Compound  Space group  System  Functional  Calculated band gap [eV]  measured
CaIn2Pb  P4/mmm  -  HSE06 hybrid DFT  0.00  -
C14H8S2  P21/c  -  evGW0@r2SCAN  4.62  optical gap = 3.25 eV (powder, absorption edge in diffuse reflectance)
Ta2NbMo3  I4/mmm  ordered I4/mmm structure with 67% unlike-atom pairs  DFT (PBEsol)  0.00  -
MgCdSe2  Amm2  +0.5% biaxial strain in the (100) plane  DFT-LDA  1.14  -
C2N2S3  Pnma  pressure: 8 GPa  optPBE-vdW  1.91  -
tetragonal WO3  P4/nmm  -  r2SCAN meta-GGA  0.91  WO3 (P21/c): band gap = 2.7 eV (indirect)
CaCdC2O6  R-3  fixed CaMgC2O6 cell  evGW0@r2SCAN  7.27  -
Li2Bi2ZrO4Se2  I4/mmm  -  SCAN0  3.28  -
Rb2MnF6  P63mc  FM state  HSE06 hybrid DFT  5.67  -
Cu8Ti3  C2/m  -  TM  0.00  -
Rb2WClI2Br3  Fmm2  under uniaxial strain of +1% in the [100] direction, other dimensions fixed  vdW-DF3-opt1  0.00  -
HgZn4S5  I-4  -  optB88-vdW  1.49  -
W2Mo2CrN5  P3m1  -0.75% [0001] uniaxial strain  DFT (PBEsol)  0.00  -
MgLa4Ag2Zn  R-3m  fixed MgSc4Ag2Zn cell  PBEsol+SOC  0.00  -
SnGe3C2  P3m1  -  HSE06 hybrid DFT  0.00  -
SiS2  P42/nmc  -  r2SCAN+D3(BJ)  1.92  -